NiAs-type CrS: calculated and measured properties

Density
- lab: 4.85 g/cm³ (hexagonal)
- calculated, r²SCAN+rVV10: 4.43 g/cm³

Volume
- lab: 14.81 Å³/atom (diffraction)
- calculated, r²SCAN+rVV10: 15.74 Å³/atom